Computed values

crystal; symmetry; experiment; functional; result
cubic arsenic(III) oxide; -; formation enthalpy = -657.1 kJ/mol for As2O3; r2SCAN+rVV10; enthalpy of formation -1.29 eV/atom
monoclinic Pd1 S4 Se2 Ta2; C2/m; -; DFT-HSE06; calculated SOC-corrected band gap 0.00 eV